HgMoO4 (C2/c): calculated and measured properties

Volume
- calculated, r²SCAN+SOC: 13.79 Å³/atom
- calculated, r²SCAN+D3(BJ)-ATM: 13.63 Å³/atom
- calculated, MACE-MPA-0 (machine-learned potential): 14.98 Å³/atom
- calculated, r²SCAN+U: 13.77 Å³/atom
- calculated, r²SCANh: 13.69 Å³/atom
- calculated, r²SCAN+D3(BJ): 13.56 Å³/atom
- calculated, PBEsol: 13.59 Å³/atom
- calculated, HSE06: 14.16 Å³/atom
- calculated, PBE: 14.75 Å³/atom
- calculated, vdW-DF3-opt1: 13.61 Å³/atom
- calculated, PET-OMat-S (machine-learned potential): 14.77 Å³/atom
- calculated, r2SCAN: 13.78 Å³/atom
- calculated, CHGNet 0.3.0 (machine-learned potential): 14.76 Å³/atom
- calculated, r²SCAN+rVV10: 13.41 Å³/atom
- lab: 13.58 Å³/atom (diffraction)